Relaxed structures from a DFT study of interstitial Co in HfO2 (P42/nmc)

They can include metastable forms and reference structures, such as a clean host or a free molecule. Learned potentials proposed many of the starting structures, and made any amorphous part.

A periodic cell (CoHf48O96, charge +1, atomic moments summing to 2 μB), relaxed in r2SCAN:
145
Lattice="0 -7.1528 10.4038 7.1528 -10.7293 0 7.1528 10.7293 0" pbc="T T T"
O 8.053 -6.181 0.239
O 4.458 -2.762 0.233
O 4.469 4.549 0.238
O 8.055 7.966 0.233
O 4.523 -6.312 0.273
O 7.987 -2.637 0.304
O 11.687 -2.635 0.306
O 7.993 0.892 0.259
O 11.678 0.89 0.259
O 7.994 4.416 0.274
O 1.045 0.897 0.403
O 4.319 0.891 0.403
Hf 8.003 -7.925 1.248
Hf 0.852 -1.016 1.24
Hf 4.514 -1.017 1.246
Hf 4.512 2.803 1.242
Hf 4.484 -4.53 1.286
Hf 8.04 -4.418 1.3
Hf 11.632 -4.418 1.3
Hf 8.049 -0.87 1.324
Hf 11.625 -0.869 1.325
Hf 8.043 2.653 1.315
Hf 11.626 2.653 1.313
Hf 8.033 6.2 1.285
Co 2.682 0.894 1.757
O 9.836 -7.831 2.208
O 2.681 -1.11 2.204
O 6.269 -8.084 2.313
O 2.681 -4.49 2.289
O 6.258 -4.474 2.303
O 9.836 -4.458 2.321
O 6.246 -0.86 2.318
O 9.836 -0.871 2.324
O 13.428 -0.854 2.317
O 6.245 2.639 2.312
O 9.835 2.654 2.299
O 6.261 6.255 2.305
O 4.473 -6.284 2.876
O 8.021 -6.241 2.869
O 0.868 -2.708 2.857
O 4.497 -2.708 2.856
O 8.046 -2.662 2.889
O 11.629 -2.659 2.89
O 8.037 0.892 2.874
O 11.633 0.893 2.875
O 8.041 4.442 2.877
O 4.497 4.489 2.869
O 8.159 -9.829 3.002
O 4.358 0.884 3.002
Hf 2.682 -2.721 3.84
Hf 6.295 -9.839 3.87
Hf 2.681 -6.269 3.885
Hf 6.263 -6.265 3.92
Hf 9.836 -6.229 3.854
Hf 6.25 -2.681 3.916
Hf 9.837 -2.673 3.899
Hf 13.422 -2.682 3.918
Hf 6.222 0.892 3.87
Hf 9.835 0.893 3.896
Hf 6.253 4.465 3.922
Hf 2.682 0.887 4.245
O 6.3 -11.606 4.919
O 6.31 -8.072 4.916
O 2.682 -4.491 4.88
O 6.269 -4.472 4.904
O 9.834 -4.454 4.91
O 13.402 -4.472 4.906
O 6.215 -0.876 4.919
O 9.838 -0.89 4.916
O 6.208 2.659 4.914
O 9.832 2.681 4.891
O 9.839 -7.963 4.961
O 2.679 -0.995 4.956
O 4.474 -9.832 5.455
O 4.497 -6.276 5.481
O 8.015 -6.237 5.481
O 11.654 -6.235 5.48
O 0.855 -2.716 5.467
O 4.51 -2.715 5.466
O 8.031 -2.664 5.478
O 11.639 -2.665 5.479
O 8.043 0.895 5.454
O 8.02 4.455 5.482
O 8.117 -9.845 5.593
O 4.4 0.888 5.593
Hf 8.035 -11.689 6.527
Hf 4.467 -8.063 6.493
Hf 8.036 -8.005 6.523
Hf 11.635 -8.003 6.525
Hf 0.891 -4.492 6.496
Hf 4.474 -4.491 6.495
Hf 8.046 -4.447 6.483
Hf 11.625 -4.447 6.484
Hf 4.484 -0.957 6.524
Hf 8.05 -0.873 6.488
Hf 11.619 -0.873 6.486
Hf 8.054 2.665 6.49
O 6.242 -11.64 7.52
O 9.836 -11.626 7.535
O 2.683 -8.024 7.465
O 6.25 -8.032 7.521
O 9.835 -8.039 7.544
O 2.683 -4.484 7.459
O 6.268 -4.484 7.51
O 9.836 -4.495 7.506
O 13.402 -4.483 7.511
O 6.274 -0.905 7.522
O 9.836 -0.898 7.5
O 6.271 2.703 7.518
O 4.466 -9.837 8.044
O 8.052 0.892 8.043
O 8.046 -13.399 8.058
O 8.034 -9.835 8.136
O 8.049 -6.281 8.075
O 11.622 -6.283 8.075
O 0.892 -6.243 8.115
O 4.475 -6.248 8.114
O 4.473 -2.672 8.056
O 8.053 -2.706 8.079
O 11.617 -2.707 8.079
O 4.485 0.909 8.136
Hf 6.257 -13.407 9.086
Hf 2.682 -9.897 9.076
Hf 6.243 -9.844 9.097
Hf 9.835 -9.801 9.092
Hf 2.683 -6.254 9.098
Hf 6.276 -6.263 9.071
Hf 9.836 -6.274 9.09
Hf 13.398 -6.26 9.07
Hf 6.259 -2.679 9.087
Hf 9.835 -2.73 9.078
Hf 2.683 -2.615 9.087
Hf 6.276 0.886 9.097
O 2.675 -8.104 10.024
O 2.69 -4.411 10.027
O 6.367 -15.213 10.105
O 6.25 -11.629 10.104
O 9.838 -11.56 10.136
O 6.145 -8.036 10.111
O 13.528 -8.033 10.108
O 6.148 -4.486 10.104
O 9.837 -4.499 10.121
O 9.834 -0.964 10.099
O 6.267 -0.899 10.104
O 9.834 -8.029 10.15

A periodic cell (CoHf48O96, charge -3), relaxed in r2SCAN:
145
Lattice="0 -7.1528 10.4038 7.1528 -10.7293 0 7.1528 10.7293 0" pbc="T T T"
O 7.961 -2.504 0.247
O 4.635 -6.162 0.289
O 7.944 -6.165 0.28
O 11.418 -2.609 0.32
O 0.769 0.877 0.335
O 7.924 7.92 0.32
O 4.221 -2.739 0.358
O 4.036 0.846 0.429
O 11.902 0.859 0.372
O 3.984 4.561 0.419
O 7.587 0.948 0.49
O 7.602 4.403 0.486
Hf 8.002 -7.984 1.195
Hf 8.04 -4.34 1.19
Hf 0.876 -0.934 1.235
Hf 11.667 2.721 1.216
Hf 11.6 -4.413 1.282
Hf 4.447 -0.914 1.294
Hf 4.298 2.721 1.27
Hf 4.505 -4.468 1.366
Hf 11.662 -0.859 1.352
Hf 8.049 -0.817 1.366
Hf 8.044 6.196 1.359
Hf 7.992 2.672 1.672
O 6.284 -8.092 2.305
O 9.7 -8.13 2.347
O 2.687 -4.589 2.334
O 6.297 -4.41 2.31
O 9.769 -4.356 2.252
O 2.634 -1.07 2.291
O 13.429 -1.076 2.316
O 6.216 -0.894 2.311
O 9.838 -0.834 2.331
O 9.933 2.628 2.32
O 6.203 6.17 2.329
O 6.058 2.658 2.386
O 8.035 -6.245 2.833
O 8.038 -2.586 2.845
O 8.016 -10.034 2.891
O 4.517 -6.241 2.89
O 0.884 -2.872 2.926
O 4.475 -2.738 2.928
O 11.612 -2.723 2.893
O 4.393 0.771 2.943
O 11.674 0.769 2.947
O 4.362 4.472 2.891
O 8.033 0.915 3.002
O 8.037 4.395 3.022
Hf 6.286 -9.841 3.919
Hf 6.297 -6.256 3.885
Hf 9.749 -6.285 3.899
Hf 2.665 -2.659 3.882
Hf 6.276 -2.677 3.903
Hf 9.813 -2.717 3.865
Hf 13.39 -2.695 3.899
Hf 2.598 0.881 3.892
Hf 6.159 0.901 3.93
Hf 6.128 4.458 3.886
Hf 2.738 -6.224 3.957
Hf 9.886 0.872 3.964
O 9.849 -4.49 4.833
O 6.243 -11.645 4.91
O 9.769 -8.069 4.905
O 6.313 -8.041 4.873
O 6.262 -4.477 4.894
O 13.409 -4.51 4.919
O 2.786 -4.43 4.932
O 2.707 -0.905 4.908
O 6.347 -0.876 4.899
O 9.842 -0.934 4.917
O 6.322 2.696 4.946
O 9.92 2.697 4.912
O 8.056 -6.234 5.435
O 8.058 -2.715 5.417
O 8.055 -9.89 5.46
O 4.465 -9.839 5.516
O 11.653 -6.3 5.46
O 4.497 -6.25 5.491
O 0.916 -2.698 5.492
O 11.662 -2.702 5.459
O 4.573 -2.649 5.506
O 4.539 0.908 5.51
O 8.181 0.936 5.538
O 8.201 4.497 5.561
Hf 8.109 -11.648 6.514
Hf 8.076 -8.062 6.465
Hf 4.473 -8.023 6.516
Hf 8.065 -4.452 6.502
Hf 11.76 -4.486 6.469
Hf 4.489 -4.443 6.497
Hf 4.52 -0.898 6.536
Hf 8.096 -0.894 6.47
Hf 11.697 -0.913 6.5
Hf 8.121 2.705 6.526
Hf 11.742 -8.05 6.553
Hf 0.959 -4.469 6.56
O 6.255 -8.297 7.386
O 9.902 -4.514 7.359
O 9.884 -11.673 7.482
O 6.323 -11.592 7.504
O 2.73 -8.039 7.53
O 9.912 -8.046 7.479
O 6.277 -4.469 7.482
O 13.489 -4.498 7.5
O 2.747 -4.448 7.532
O 9.916 -0.918 7.493
O 6.288 -0.732 7.457
O 6.352 2.635 7.533
O 8 -6.538 7.937
O 8.068 -2.483 7.91
O 11.738 -6.287 8.03
O 11.74 -2.703 7.999
O 8.074 -13.396 8.082
O 4.461 -9.92 8.149
O 8.13 -9.799 8.054
O 0.94 -6.26 8.133
O 4.533 -6.3 8.092
O 4.535 -2.637 8.105
O 8.114 0.829 8.114
O 4.475 0.946 8.127
Hf 9.842 -6.221 8.884
Hf 9.897 -2.692 8.939
Hf 6.313 -9.709 9.019
Hf 6.308 -13.313 9.127
Hf 9.864 -9.665 9.141
Hf 2.758 -6.293 9.118
Hf 6.397 -6.037 9.143
Hf 6.422 -2.849 9.113
Hf 2.748 -2.617 9.095
Hf 6.321 0.798 9.076
Hf 2.705 -9.949 9.156
Hf 13.466 -6.287 9.164
Co 8.475 -4.434 9.845
O 10.436 -4.495 9.912
O 9.618 -11.497 10.011
O 5.961 -7.995 10.037
O 5.498 -4.432 10.025
O 6.318 -15.148 10.069
O 6.27 -11.486 10.09
O 2.46 -8.123 10.058
O 13.438 -8.138 10.099
O 9.719 -7.843 10.139
O 2.478 -4.454 10.07
O 9.635 -1.053 10.133
O 5.99 -0.942 10.077

A periodic cell (CoHf48O96, charge -2, atomic moments summing to 1 μB), relaxed in r2SCAN:
145
Lattice="0 -7.1528 10.4038 7.1528 -10.7293 0 7.1528 10.7293 0" pbc="T T T"
O 4.633 -2.658 0.24
O 4.493 4.302 0.219
O 8.088 8.101 0.245
O 7.704 -9.976 0.276
O 8.069 -6.363 0.305
O 4.496 -6.216 0.283
O 8.186 -2.76 0.297
O 11.511 -2.83 0.312
O 11.602 0.849 0.315
O 8.217 0.858 0.3
O 5.139 1.012 0.334
O 8.277 4.564 0.325
Co 2.47 0.547 0.868
Hf 11.5 -1.029 1.229
Hf 4.534 -0.804 1.231
Hf 8.011 2.689 1.234
Hf 7.97 -8.197 1.267
Hf 11.534 -4.654 1.262
Hf 8.001 -4.577 1.294
Hf 4.399 -4.419 1.268
Hf 8.031 -0.964 1.253
Hf 11.566 2.679 1.266
Hf 7.986 6.283 1.319
Hf 0.624 -1.001 1.419
Hf 4.281 2.524 1.391
O 6.208 -4.28 2.239
O 2.634 -4.136 2.226
O 2.58 -0.962 2.236
O 6.234 2.971 2.168
O 9.798 2.968 2.242
O 6.209 -7.78 2.263
O 9.803 -4.368 2.275
O 6.317 -0.716 2.332
O 9.793 -0.719 2.294
O 6.152 6.358 2.269
O 9.648 -7.724 2.433
O 13.18 -0.792 2.388
O 7.805 -9.757 2.906
O 4.383 -5.98 2.886
O 0.731 -2.567 2.922
O 8.024 -2.558 2.878
O 11.515 -2.576 2.906
O 4.468 -2.469 2.872
O 8.033 1.162 2.898
O 11.537 1.197 2.926
O 4.386 4.579 2.899
O 8.022 4.764 2.917
O 7.962 -5.923 3
O 4.535 1.116 3.005
Hf 2.575 0.952 3.569
Hf 6.148 -6.23 3.831
Hf 6.219 -2.686 3.837
Hf 6.21 4.473 3.798
Hf 2.627 -6.249 3.921
Hf 9.759 -2.73 3.909
Hf 13.254 -2.696 3.916
Hf 2.644 -2.583 3.852
Hf 9.777 0.884 3.892
Hf 6.093 -9.845 3.984
Hf 9.746 -6.312 3.964
Hf 6.312 0.853 3.972
O 2.653 -4.383 4.843
O 2.636 -0.723 4.841
O 6.141 -11.65 4.939
O 9.819 -8.159 4.949
O 6.098 -7.978 4.882
O 9.833 -4.483 4.933
O 13.392 -4.477 4.9
O 6.141 -4.445 4.867
O 6.329 -0.951 4.92
O 9.783 -0.91 4.89
O 9.756 2.679 4.857
O 6.377 2.751 4.86
O 4.395 -2.606 5.439
O 4.431 -9.844 5.497
O 7.793 -9.796 5.517
O 8.073 -6.294 5.507
O 11.593 -6.298 5.473
O 4.356 -6.232 5.47
O 8.076 -2.739 5.478
O 11.598 -2.711 5.503
O 0.906 -2.611 5.483
O 8.019 0.872 5.489
O 8.128 4.524 5.501
O 4.744 0.907 5.569
Hf 0.89 -4.4 6.444
Hf 4.515 -4.411 6.413
Hf 8.025 2.708 6.431
Hf 8.079 -11.553 6.469
Hf 8.121 -8.073 6.531
Hf 11.62 -8.065 6.499
Hf 4.561 -8.026 6.455
Hf 8.135 -4.503 6.506
Hf 11.64 -4.513 6.49
Hf 8.088 -0.95 6.471
Hf 4.486 -0.854 6.489
Hf 11.674 -0.924 6.522
O 2.711 -7.982 7.397
O 6.311 -4.368 7.407
O 6.312 -11.602 7.511
O 9.845 -11.584 7.474
O 9.883 -8.063 7.538
O 6.315 -7.987 7.497
O 2.696 -4.504 7.457
O 9.881 -4.363 7.517
O 13.413 -4.401 7.471
O 6.281 -0.893 7.503
O 9.866 -0.784 7.475
O 6.245 2.69 7.512
O 4.538 -9.791 8.044
O 4.597 -6.187 8.035
O 4.468 -2.711 8.036
O 8.091 -13.466 8.093
O 8.09 -9.823 8.088
O 0.842 -6.282 8.062
O 8.16 -6.22 8.06
O 11.619 -6.222 8.071
O 8.113 -2.567 8.075
O 11.657 -2.575 8.094
O 4.489 0.843 8.118
O 8.078 0.965 8.075
Hf 2.733 -6.288 8.782
Hf 2.748 -9.819 9.037
Hf 6.288 -2.694 9.01
Hf 6.287 -13.461 9.091
Hf 9.858 -9.96 9.136
Hf 6.287 -9.894 9.102
Hf 13.384 -6.36 9.124
Hf 6.37 -6.27 9.101
Hf 2.711 -2.827 9.104
Hf 9.876 -2.663 9.134
Hf 6.302 0.819 9.058
Hf 9.877 -6.3 9.159
O 3.043 -7.98 9.928
O 6.757 -4.403 9.89
O 6.194 -15.242 10.062
O 9.862 -11.783 10.076
O 6.393 -11.671 10.079
O 13.236 -8.188 10.131
O 6.485 -8.109 10.077
O 9.904 -8.123 10.09
O 2.673 -4.638 10.098
O 9.95 -4.473 10.078
O 6.31 -0.94 10.104
O 9.972 -0.817 10.053

A periodic cell (CoHf48O96, atomic moments summing to 1.1 μB), relaxed in r2SCAN:
145
Lattice="0 -7.1528 10.4038 7.1528 -10.7293 0 7.1528 10.7293 0" pbc="T T T"
O 4.535 -2.744 0.246
O 4.431 -6.274 0.28
O 8.058 -6.323 0.287
O 8.091 -2.732 0.301
O 11.594 -2.747 0.295
O 8.078 0.845 0.285
O 11.62 0.844 0.29
O 4.525 4.45 0.283
O 8.151 4.473 0.289
O 8.134 8.088 0.275
O 7.834 -9.863 0.356
O 4.758 0.915 0.402
Co 2.7 0.824 0.707
Hf 4.556 -0.994 1.248
Hf 4.448 -4.517 1.279
Hf 8.022 -4.542 1.299
Hf 11.632 -4.52 1.331
Hf 8.049 -0.952 1.293
Hf 11.59 -0.964 1.278
Hf 11.616 2.641 1.274
Hf 8.046 2.655 1.26
Hf 8.066 6.246 1.26
Hf 8.053 -8.074 1.371
Hf 0.788 -0.95 1.363
Hf 4.448 2.694 1.4
O 2.7 -0.63 2.161
O 6.226 -7.94 2.337
O 9.814 -7.629 2.347
O 9.826 -4.396 2.312
O 2.684 -4.271 2.284
O 6.218 -4.309 2.28
O 6.277 -0.778 2.33
O 9.828 -0.828 2.313
O 6.306 2.835 2.317
O 9.829 2.808 2.276
O 6.296 6.448 2.277
O 13.345 -0.794 2.354
O 4.445 -6.117 2.875
O 7.976 -6.058 2.929
O 8.033 -2.576 2.897
O 11.609 -2.597 2.9
O 0.909 -2.462 2.921
O 4.444 -2.476 2.885
O 8.051 1 2.878
O 11.595 1.015 2.886
O 8.066 4.649 2.879
O 4.526 4.652 2.93
O 8.022 -9.677 2.964
O 4.476 1.169 3.003
Hf 6.213 -9.807 3.916
Hf 2.673 -6.29 3.9
Hf 6.207 -6.238 3.901
Hf 9.824 -6.2 3.908
Hf 2.686 -2.716 3.926
Hf 6.239 -2.652 3.886
Hf 9.819 -2.655 3.882
Hf 13.401 -2.653 3.908
Hf 2.678 0.923 3.923
Hf 6.279 0.907 3.912
Hf 9.82 0.889 3.884
Hf 6.308 4.479 3.905
O 6.289 -11.586 4.926
O 6.244 -8.011 4.941
O 9.824 -7.996 4.928
O 2.66 -4.476 4.883
O 6.174 -4.441 4.893
O 9.834 -4.393 4.942
O 13.459 -4.445 4.903
O 2.668 -0.862 4.866
O 6.189 -0.872 4.912
O 9.828 -0.885 4.92
O 6.272 2.708 4.936
O 9.786 2.662 4.856
O 4.497 -9.832 5.469
O 8.069 -9.796 5.522
O 4.445 -6.269 5.468
O 8.048 -6.213 5.495
O 11.619 -6.224 5.496
O 0.921 -2.661 5.492
O 4.414 -2.667 5.479
O 7.995 -2.663 5.476
O 11.683 -2.659 5.482
O 4.437 0.921 5.532
O 8.003 0.875 5.472
O 8.05 4.469 5.471
Hf 8.083 -11.584 6.487
Hf 4.574 -8.056 6.482
Hf 8.094 -8 6.503
Hf 11.615 -8.009 6.502
Hf 4.541 -4.451 6.467
Hf 0.873 -4.445 6.465
Hf 8.097 -4.433 6.51
Hf 11.632 -4.44 6.501
Hf 4.479 -0.868 6.495
Hf 8.073 -0.899 6.51
Hf 11.663 -0.885 6.511
Hf 8.004 2.669 6.466
O 2.708 -7.993 7.382
O 2.703 -4.534 7.442
O 9.85 -11.657 7.509
O 6.301 -11.627 7.515
O 6.324 -8.079 7.533
O 9.852 -8.024 7.533
O 6.308 -4.381 7.48
O 9.862 -4.433 7.528
O 13.407 -4.429 7.5
O 6.267 -0.897 7.506
O 9.862 -0.836 7.498
O 6.235 2.633 7.529
O 4.61 -6.247 8.035
O 8.087 -13.493 8.095
O 8.092 -9.88 8.105
O 4.512 -9.823 8.057
O 0.821 -6.288 8.05
O 11.637 -6.261 8.093
O 8.075 -6.24 8.09
O 4.475 -2.736 8.091
O 8.093 -2.632 8.081
O 11.638 -2.64 8.084
O 4.468 0.839 8.111
O 8.071 0.923 8.072
Hf 2.721 -6.297 8.734
Hf 6.29 -13.466 9.079
Hf 2.716 -9.863 9.076
Hf 6.299 -9.903 9.088
Hf 9.852 -9.926 9.137
Hf 9.856 -6.319 9.11
Hf 2.705 -2.765 9.126
Hf 6.281 -2.701 9.072
Hf 9.863 -2.718 9.125
Hf 6.269 0.858 9.069
Hf 6.324 -6.292 9.166
Hf 13.395 -6.308 9.152
O 2.897 -8.026 9.942
O 6.169 -15.218 10.103
O 6.313 -11.687 10.104
O 9.839 -11.712 10.121
O 6.32 -8.12 10.129
O 9.858 -8.103 10.121
O 13.364 -8.126 10.143
O 2.728 -4.596 10.084
O 6.435 -4.458 10.071
O 9.861 -4.521 10.1
O 6.343 -0.909 10.102
O 9.862 -0.894 10.097

A periodic cell (CoHf48O96, charge +2, atomic moments summing to 2.9 μB), relaxed in r2SCAN:
145
Lattice="0 -7.1528 10.4038 7.1528 -10.7293 0 7.1528 10.7293 0" pbc="T T T"
O 4.471 -6.275 0.271
O 8.068 -6.227 0.272
O 4.452 -2.714 0.267
O 8.049 -2.666 0.289
O 11.623 -2.665 0.289
O 8.024 0.893 0.268
O 11.648 0.893 0.268
O 4.454 4.507 0.27
O 8.048 4.452 0.271
O 8.066 8.012 0.264
O 0.846 0.895 0.38
O 4.521 0.891 0.38
Co 2.683 0.891 1.104
Hf 7.91 -7.934 1.325
Hf 4.47 -4.513 1.294
Hf 8.052 -4.429 1.302
Hf 11.622 -4.427 1.302
Hf 0.758 -1.013 1.316
Hf 4.611 -1.009 1.324
Hf 8.087 -0.884 1.294
Hf 11.587 -0.883 1.296
Hf 8.082 2.673 1.29
Hf 11.587 2.674 1.289
Hf 4.606 2.799 1.317
Hf 8.048 6.215 1.294
O 9.838 -8.16 2.196
O 2.681 -0.791 2.196
O 6.187 -8.021 2.349
O 6.261 -4.476 2.318
O 9.837 -4.535 2.326
O 2.682 -4.403 2.303
O 9.836 -0.919 2.334
O 13.344 -0.915 2.349
O 6.327 2.703 2.347
O 9.835 2.701 2.315
O 6.259 6.254 2.318
O 6.333 -0.92 2.351
O 8.03 -9.83 2.949
O 8.047 -6.34 2.887
O 4.453 -6.213 2.872
O 8.066 -2.733 2.891
O 11.609 -2.729 2.89
O 0.889 -2.607 2.876
O 4.477 -2.606 2.878
O 4.489 0.881 2.949
O 8.066 0.892 2.873
O 11.606 0.891 2.873
O 4.473 4.389 2.885
O 8.064 4.513 2.871
Hf 6.24 -9.841 3.914
Hf 2.682 -6.27 3.906
Hf 6.235 -6.259 3.914
Hf 9.837 -6.213 3.918
Hf 2.683 -2.722 3.903
Hf 6.276 -2.677 3.92
Hf 9.837 -2.672 3.915
Hf 13.399 -2.676 3.921
Hf 6.279 0.887 3.914
Hf 9.836 0.89 3.914
Hf 6.282 4.469 3.914
Hf 2.683 0.894 3.988
O 6.279 -11.618 4.932
O 6.267 -8.053 4.936
O 9.838 -8.014 4.899
O 2.681 -4.478 4.892
O 6.249 -4.47 4.922
O 9.838 -4.455 4.932
O 13.425 -4.47 4.922
O 2.683 -0.925 4.901
O 6.242 -0.889 4.933
O 9.837 -0.897 4.932
O 6.252 2.675 4.934
O 9.837 2.675 4.892
O 4.481 -9.843 5.478
O 8.097 -9.834 5.524
O 4.489 -6.267 5.463
O 8.051 -6.241 5.484
O 11.624 -6.242 5.484
O 0.894 -2.69 5.474
O 4.471 -2.69 5.473
O 8.031 -2.675 5.482
O 11.643 -2.675 5.483
O 4.423 0.895 5.523
O 8.041 0.885 5.476
O 8.03 4.461 5.463
Hf 8.056 -11.633 6.503
Hf 4.511 -8.059 6.483
Hf 8.055 -8.033 6.5
Hf 11.619 -8.034 6.5
Hf 0.859 -4.469 6.478
Hf 4.509 -4.468 6.479
Hf 8.053 -4.461 6.505
Hf 11.621 -4.461 6.505
Hf 4.465 -0.904 6.504
Hf 8.052 -0.895 6.511
Hf 11.623 -0.894 6.511
Hf 8.01 2.669 6.483
O 2.684 -7.984 7.445
O 2.684 -4.541 7.442
O 6.263 -11.626 7.527
O 9.836 -11.646 7.522
O 6.282 -8.063 7.532
O 9.837 -8.034 7.521
O 9.837 -4.473 7.524
O 13.395 -4.453 7.527
O 6.279 -4.449 7.527
O 6.258 -0.897 7.527
O 9.838 -0.877 7.525
O 6.239 2.663 7.53
O 4.538 -6.259 8.05
O 8.06 -13.444 8.078
O 4.463 -9.807 8.078
O 8.056 -9.85 8.101
O 0.83 -6.263 8.05
O 8.045 -6.255 8.085
O 11.629 -6.257 8.085
O 4.46 -2.714 8.078
O 8.055 -2.667 8.081
O 11.619 -2.669 8.081
O 4.464 0.878 8.101
O 8.058 0.921 8.076
Hf 2.684 -6.257 8.834
Hf 6.263 -13.4 9.079
Hf 2.684 -9.831 9.115
Hf 6.262 -9.847 9.081
Hf 9.836 -9.838 9.1
Hf 6.286 -6.262 9.115
Hf 9.837 -6.26 9.079
Hf 13.387 -6.26 9.115
Hf 2.683 -2.686 9.115
Hf 6.257 -2.67 9.078
Hf 9.837 -2.683 9.097
Hf 6.259 0.882 9.079
O 2.677 -7.968 10.037
O 2.69 -4.548 10.037
O 6.295 -15.188 10.135
O 6.26 -11.624 10.118
O 9.836 -11.614 10.121
O 6.226 -8.06 10.14
O 13.448 -8.06 10.138
O 9.835 -8.033 10.13
O 6.222 -4.459 10.134
O 9.838 -4.485 10.123
O 6.26 -0.895 10.117
O 9.836 -0.906 10.111

A periodic cell (CoHf48O96, charge +4, atomic moments summing to 0.9 μB), relaxed in r2SCAN:
145
Lattice="0 -7.1528 10.4038 7.1528 -10.7293 0 7.1528 10.7293 0" pbc="T T T"
O 4.495 -6.296 0.29
O 8.108 -6.225 0.316
O 4.385 -2.693 0.318
O 11.646 -2.656 0.325
O 8.02 -2.644 0.321
O 8.027 0.892 0.275
O 11.651 0.894 0.275
O 8.036 4.438 0.29
O 4.369 4.471 0.333
O 8.132 8.023 0.324
O 4.462 0.896 0.544
O 0.873 0.882 0.589
Co 2.666 0.888 0.781
Hf 4.469 -4.533 1.315
Hf 8.05 -4.402 1.336
Hf 11.618 -4.422 1.338
Hf 8.102 -0.868 1.33
Hf 11.571 -0.873 1.319
Hf 8.106 2.667 1.315
Hf 11.578 2.667 1.323
Hf 8.057 6.194 1.331
Hf 7.866 -7.9 1.387
Hf 0.702 -1.039 1.419
Hf 4.662 -1.025 1.398
Hf 4.664 2.801 1.423
O 2.692 -0.506 2.05
O 2.671 2.27 2.052
O 2.691 -4.349 2.338
O 9.838 2.718 2.346
O 6.152 -8.003 2.408
O 9.831 -4.59 2.373
O 6.261 -4.488 2.365
O 9.839 -0.954 2.381
O 13.281 -0.975 2.419
O 6.379 -0.945 2.416
O 6.393 2.752 2.413
O 6.259 6.235 2.366
O 8.085 -6.44 2.935
O 4.445 -6.186 2.888
O 8.074 -2.778 2.929
O 11.592 -2.8 2.934
O 0.922 -2.526 2.938
O 4.449 -2.513 2.93
O 8.089 0.883 2.886
O 11.587 0.885 2.883
O 4.439 4.291 2.946
O 8.092 4.561 2.897
O 4.575 0.919 3.031
O 7.951 -9.893 3.052
Hf 2.694 -6.304 3.938
Hf 6.222 -6.262 3.944
Hf 9.834 -2.634 3.948
Hf 2.686 0.881 3.948
Hf 6.311 4.471 3.946
Hf 6.195 -9.853 3.981
Hf 9.837 -6.131 4.02
Hf 2.687 -2.801 4.006
Hf 6.283 -2.664 3.967
Hf 13.382 -2.669 3.968
Hf 6.323 0.881 3.983
Hf 9.838 0.884 3.962
O 9.841 -8.01 4.843
O 2.696 -4.542 4.944
O 2.699 -0.936 4.855
O 9.861 2.657 4.904
O 6.312 -11.623 4.998
O 6.295 -8.059 4.99
O 6.253 -4.468 4.966
O 13.435 -4.469 4.972
O 9.832 -4.383 5.018
O 6.216 -0.887 4.996
O 9.837 -0.892 4.997
O 6.227 2.678 4.995
O 4.504 -9.856 5.512
O 4.535 -6.286 5.48
O 8.089 -6.214 5.511
O 11.582 -6.207 5.514
O 0.926 -2.707 5.515
O 4.461 -2.706 5.513
O 7.995 -2.647 5.515
O 11.68 -2.65 5.514
O 8.027 0.882 5.512
O 8.001 4.438 5.485
O 8.149 -9.84 5.576
O 4.388 0.891 5.57
Hf 8.051 -11.631 6.529
Hf 4.563 -8.077 6.51
Hf 8.073 -8.037 6.494
Hf 11.59 -8.03 6.486
Hf 0.806 -4.471 6.505
Hf 4.557 -4.472 6.503
Hf 8.066 -4.434 6.535
Hf 11.603 -4.431 6.542
Hf 4.463 -0.894 6.53
Hf 7.939 2.652 6.524
Hf 8.04 -0.893 6.573
Hf 11.627 -0.894 6.577
O 2.678 -7.985 7.395
O 2.684 -4.544 7.413
O 9.835 -8.045 7.543
O 9.834 -11.74 7.556
O 6.27 -11.626 7.585
O 6.332 -8.086 7.581
O 6.313 -4.432 7.583
O 9.833 -4.437 7.586
O 13.356 -4.433 7.583
O 6.247 -0.899 7.585
O 9.831 -0.795 7.594
O 6.174 2.643 7.586
O 4.602 -6.273 8.046
O 8.051 -13.495 8.134
O 8.069 -9.893 8.138
O 4.469 -9.768 8.13
O 0.759 -6.274 8.053
O 8.068 -6.242 8.093
O 11.598 -6.24 8.094
O 4.465 -2.766 8.137
O 8.061 -2.628 8.109
O 11.606 -2.627 8.108
O 4.443 0.826 8.138
O 8.037 0.964 8.134
Hf 2.683 -6.267 8.594
Hf 6.258 -13.401 9.12
Hf 6.278 -9.837 9.12
Hf 9.832 -9.824 9.127
Hf 6.346 -6.259 9.115
Hf 9.833 -6.257 9.11
Hf 13.317 -6.264 9.12
Hf 2.683 -2.654 9.148
Hf 6.26 -2.68 9.118
Hf 9.834 -2.701 9.13
Hf 6.227 0.88 9.125
Hf 2.676 -9.867 9.16
O 2.666 -7.793 9.992
O 2.624 -4.739 9.998
O 6.345 -15.218 10.188
O 6.249 -11.616 10.168
O 9.832 -11.589 10.156
O 6.18 -8.026 10.197
O 9.839 -8.03 10.169
O 13.485 -8.038 10.201
O 6.179 -4.488 10.197
O 9.837 -4.491 10.167
O 6.246 -0.904 10.173
O 9.845 -0.932 10.156
